shandite-type Ni3Sn2S2 (R-3m): calculated and measured properties

Lattice constant c: calculated: GGA-PBE 13.22 Å; GGA-PBEsol 13.03 Å | experiment: 13.196 Å (powder X-ray diffraction); 13.169 Å (diffraction)
Density: calculated: GGA-PBEsol 7.168 g/cm³; r2SCAN+rVV10 7.08 g/cm³; r2SCANh 7.02 g/cm³; GGA-PBE 6.736 g/cm³; r²SCAN 6.95 g/cm³ | experiment: 6.97 g/cm³ (rhombohedral, calculated from X-ray cell)
Volume: calculated: PET-MAD-S 1.6 (machine-learned potential) 16.4 Å³/atom; r²SCAN 16.29 Å³/atom; GGA-PBEsol 15.8 Å³/atom; r2SCAN+rVV10 16.01 Å³/atom; GGA-PBE 16.82 Å³/atom; MACE-MPA-0 (machine-learned potential) 16.43 Å³/atom; SevenNet-l3i5 (machine-learned potential) 16.89 Å³/atom; DFT-LDA 15.34 Å³/atom; PET-OMat-S (machine-learned potential) 16.64 Å³/atom; vdW-DF2 19.88 Å³/atom; rev-vdW-DF2 17.07 Å³/atom; PW91 16.93 Å³/atom; r2SCANh 16.13 Å³/atom | experiment: 16.19 Å³/atom (diffraction)
Resistivity at 300 K: calculated: PBEsol+SOC 43 μΩ cm; r²SCAN 36 μΩ cm; GGA-PBEsol 42.67 μΩ cm | experiment: 40 μΩ cm (polycrystal, 98% dense, 300 K, Linseis LSR3-800)
Band gap: calculated: RPBE 0.00 eV; r2SCAN+rVV10 0.00 eV; LDA+SOC 0.00 eV; rev-vdW-DF2 0.00 eV; HSE 0.00 eV; GGA-PBE 0.00 eV; DFT-LDA 0.00 eV; r2SCANh 0.00 eV; GGA-PBEsol 0.00 eV; HSEsol 0.00 eV; HSE06 with spin-orbit coupling 0.00 eV; r²SCAN 0.00 eV; vdW-DF2 0.00 eV; LAK 0.00 eV | experiment: 0 eV (metallic, no gap)
Lattice constant a: calculated: GGA-PBE 5.555 Å; GGA-PBEsol 5.421 Å | experiment: 5.464 Å (diffraction); 5.461 Å; 5.471 Å (powder neutron diffraction at room temperature)